Computed values

Formula; Space group; System; observed; Method; Remark; Result
ScHg4H3; P3m1; -; -; DFT-PBEsol; -; calculated band gap 0.00 eV
Tl2IBr; P4/mmm; -; -; hybrid DFT (HSE06); -; calculated least direct gap 2.47 eV
CuHS; Pca21; -; -; r2SCAN+D4; -; density 3.58 g/cm³
Ca3AsH3; Pm-3m; -; -; DFT (r2SCAN); -; "calculated Kane energy of the transition across the least direct gap 1.43 eV; calculated height of the onset of absorption above the band gap 0.50 eV"
ThRu3C; Pm-3m; -; -; r2SCAN, for the best-conducting or the mean polarisation; -; energy of the lowest plasmon for the best-conducting or the mean polarisation 12.79 eV
Sr3Ag2O4Cl2; I4/mmm; -; -; PBEsol with the coupling to phonons; -; Sommerfeld coefficient γ 3.90 mJ/(mol K²)
Sr3Cu3ZnH; R3m; -; -; DFT (r2SCAN); -; "density 4.54 g/cm³; cohesive energy 2.76 eV/atom; states at Fermi level 0.47 per eV per atom"
chalcopyrite AgAlS2; -; -; band gap 3.13 eV (single crystal, room-temperature gap); HSE06+D3; -; calculated band gap 3.29 eV
CaPdP; P63/mmc; wavelength: 620, thickness: 10; -; r2SCAN, for the best-conducting or the mean polarisation; -; energy of the lowest plasmon for the best-conducting or the mean polarisation 3.63 eV
KCuSe; P63/mmc; -; -; DFT (r2SCAN); -; electronic permittivity by r2SCAN 6.44
SrInGaP2; P63mc; -; -; hybrid DFT (HSE06); -; calculated band gap 0.77 eV
AgCu3TiSe4; P-43m; -; -; r2SCAN+rVV10; -; "density 5.83 g/cm³; energy above competing phases -2 meV/atom; cohesive energy 4.02 eV/atom"
La2Te2S; Cmc21; -; -; r2SCAN, of the electrons alone, at long wavelengths; -; "birefringence 0.066; refractive index 2.801"
NaOCN; Pnma; -; -; DFT (r2SCAN); -; formation energy -1.05 eV per atom
PbNbSe2; P-6m2; -; -; DFT-PBEsol; -; phonon-limited resistivity at 300 K 35.7 μΩ cm
CsCdP; P4/nmm; -; -; a learned potential, harmonic, on a structure that the potential relaxed and DFT didn't; -; "lowest optical phonon at Γ (negative if imaginary) by a learned potential 63 cm⁻¹; highest phonon at Γ without the LO shift by a learned potential 255 cm⁻¹; lowest phonon among the waves that double the cell (negative if imaginary) by a learned potential 24 cm⁻¹; most imaginary phonon (negative, or 0 if there is none) by a learned potential 0 cm⁻¹; top of the phonon spectrum by a learned potential 265 cm⁻¹; mean phonon frequency by a learned potential 126 cm⁻¹"
Y2TcH6; Fm-3m; -; -; DFT-PBEsol; -; "density 5.36 g/cm³; states at Fermi level 0.51 per eV per atom"
CsYTe2; R-3m; -; -; r2SCAN+rVV10; -; "electron mass in the lightest direction 0.42 mₑ; electron mass in the heaviest direction 0.61 mₑ; density-of-states mass of the electrons 1.22 mₑ; electrons' distance to the next band at their edge 1.95 eV; electrons' least distance to the next band, among the states near their edge 1.84 eV; hole mass in the lightest direction 0.39 mₑ"
Ca2CoMnO6; R-3; -; -; r2SCAN+U; -; volume 10.2 Å³ per atom
AgSn3P4; Pm-3m; -; -; DFT-PBEsol; -; bulk modulus 91 GPa
BaS3; P-421m; -; BaS3 (P-421m): band gap 2.51 eV (nanostructure, diffuse reflectance); hybrid DFT (HSE06); -; calculated band gap 2.48 eV
SrSn3As4; R-3m; -; -; r2SCAN+rVV10; -; formation energy -0.39 eV per atom
monoclinic Ga2S3; -; -; size of the birefringence 0.0239 (β, monoclinic, single crystal); r2SCAN, of the electrons alone, at long wavelengths; -; "refractive index 2.338; birefringence 0.060"
BaSn(PO4)2; R-3; -; -; DFT-PBEsol; -; share of the positive part of the expansion at 300 K that modes with a negative Grüneisen parameter cancel, by PBEsol 0.0 %
NaBeAs; P63/mmc; -; density 3.16 g/cm³ (Ni2In type, directly measured density); hybrid DFT (HSE06); -; "calculated least direct gap 2.11 eV; density 3.16 g/cm³; energy above competing phases -107 meV/atom"
MgSnN2; I-42d; -; MgSnN2 (alloy, Fm-3m): band gap 2.3 eV; hybrid DFT (HSE06); -; calculated band gap 2.23 eV
B2S3; P1; -; -; r2SCAN with independent particles and HSE06's gap, where absorption reaches 1 per μm; -; photon energy at which absorption reaches 1 per μm 3.36 eV
Ag2ZnCl4; I-42m; -; -; r2SCAN+rVV10; without LO-TO splitting; highest zone-center phonon 292 cm⁻¹
ZrSe3; Cmcm; -; -; r2SCAN+rVV10; -; "density 5.57 g/cm³; cohesive energy 4.76 eV/atom"
CaAc2O3Te; C2/m; -; -; DD-r2SCANH with spin-orbit coupling; -; excess of the least direct gap over the band gap by DD-r2SCANH 0.00 eV
YCCl; C2/m; -; -; r2SCAN+rVV10, from the optical spectrum; -; plasma energy of the free electrons 3.92 eV
Tl2HfBr6; Fm-3m; -; -; r2SCAN+rVV10; -; volume 31.3 Å³ per atom